Calculated properties

| compound | space group | system | method | remark | result | experiment |
|---|---|---|---|---|---|---|
| Co8Rh (100) surface | I4/mmm, no. 139 | film thickness 7.5 Å | r2SCAN | - | surface energy σ 2.55 J m⁻² | - |
| TaLaN2O (110) surface | Pmc2_1, no. 26 | film thickness 9.9 Å | optB88-vdW | - | electron affinity (EA) 3.66 eV | - |
| rubidium calcium chloride (RbCaCl3) | P4/mbm, no. 127 | (101) surface plane, film thickness 4.4 Å | HSE12 | - | ionization potential (IP) 8.10 eV | - |
| Cd2MgSSe2 (010) surface | Imm2, no. 44 | film thickness 12.6 Å | PBEsol+D3(BJ) | - | theoretical minimum direct band gap 1.605 eV | - |
| ZnCo2Y3 | P4/mmm, no. 123 | - | mBEEF | - | density of states within about 0.2 eV of the Fermi energy 0.605 states/eV per atom; spin polarisation in the vicinity of the Fermi level 6.22 %; maximum local spin moment 1.361 μB | - |
| Pd6WMg | P4/mmm, no. 123 | neutral Mg vacancy defect (VMg), calculated in a cell of 32 atoms | r²SCAN+D3(BJ) | - | density of states within about 0.4 eV of the Fermi energy 0.450 states/eV per atom | - |
| AlCo2Sc | Pm-3m, no. 221 | - | r2SCAN | - | D_calc 6.044 g/cm³; avg. NN distance r_NN 2.511 angstrom; Sc–neighbour distance averaged over the 8 closest atoms 2.627 angstrom | - |
| diniobium carbide (Nb2C) | Pnma, no. 62 | - | PBEsol | - | bulk modulus K 240 GPa | - |
| Na2BSO4F3 | P-1, no. 2 | Mg substitutional on Na (MgNa) (next to 3 F and 3 O), 1 of 8 replaced | PET-OMat-S (machine-learned potential) | - | energy of substitution -0.28 eV | - |
| FeLaBaO4 (100) surface | I4mm, no. 107 | film thickness 9.4 Å | PBEsol | - | WF 2.98 eV | - |
| Ta2WC3 | I4/mmm | (001) surface, 6.6 Å film | HSE03 | doubtful: it includes the strain energy of another functional's geometry | surface energy σ 1.51 J m⁻² | - |
| YSc2Zn | P4/mmm | neutral Y-on-Zn antisite, 32-atom cell, from the pure elements | LDA | doubtful: it includes the strain energy of another functional's geometry | formation enthalpy 1.22 eV | - |
| Zr3S2Se4 | - | neutral S on the Se site (SSe) (site 2 of 2) in a sheet, calculated in a cell of 27 atoms | r2SCAN | - | ionization potential (IP) 6.20 eV | - |
| CuRuO4 (001) surface | P2_1/c, no. 14 | film thickness 10.3 Å | r2SCAN | - | surface energy σ 0.91 J m⁻² | - |
| Cu7Ag | Cmmm, no. 65 | In substitutional on Ag (InAg), 1 of 4 replaced | HSE06 | - | density of states within about 0.4 eV of the Fermi energy 0.231 states/eV per atom | - |
| NbZr2CN2 (10-10) surface | P-3m1, no. 164 | film thickness 11.1 Å | r2SCAN | - | avg. NN distance r_NN 2.162 angstrom; slab thickness between the outermost nuclei 9.951 angstrom; shortest interatomic contact 1.951 angstrom | - |
| beta-tungsten monoboride (100) surface | Cmcm, no. 63 | film thickness 4.7 Å | r2SCAN | - | avg. NN distance r_NN 2.042 angstrom; slab thickness between the outermost nuclei 3.054 angstrom; shortest interatomic contact 1.811 angstrom | - |
| HfWTe4 | Cm, no. 8 | - | rSCAN | - | density of states within about 0.4 eV of the Fermi energy 0.613 states/eV per atom | - |
| Cu5Ta (110) surface | P4/mmm, no. 123 | film thickness 3.8 Å | LDA | - | density of states within about 0.2 eV of the Fermi energy 0.747 states/eV per atom | - |
| Ga3PdMg2 (10-10) surface | P6_3/mmc, no. 194 | film thickness 4.5 Å | GAM | doubtful | density of states within about 0.2 eV of the Fermi energy 0.488 states/eV per atom | - |
| monoclinic hafnium oxide | P2_1/c, no. 14 | - | HSE12 | - | theoretical minimum direct band gap 6.207 eV | smallest direct gap 5.61 eV (monoclinic, powder, 300 K, diffuse reflectance) |
| Ga2Ag2SSe3 | C2, no. 5 | In substitutional on Ga (InGa), 1 of 8 replaced | OFR2 | - | theoretical maximum bandgap in the neighbourhood of the Fermi energy 0.663 eV; theoretical HOMO-LUMO energy gap ΔE_HL 0.663 eV | - |
| Al5NP3As (100) surface | Imm2, no. 44 | film thickness 5.6 Å | LDA | - | WF 5.18 eV | - |
| Ti3SiO8 | P2/m | neutral Ti vacancy (site 1 of 2), 48-atom cell | r²SCAN+D3(BJ) | doubtful: the moment doesn't fit the electron count, so bands are partly filled on this k-mesh | net magnetic moment of the simulation cell (spin only) 3.889 μB; maximum local spin moment 0.735 μB | - |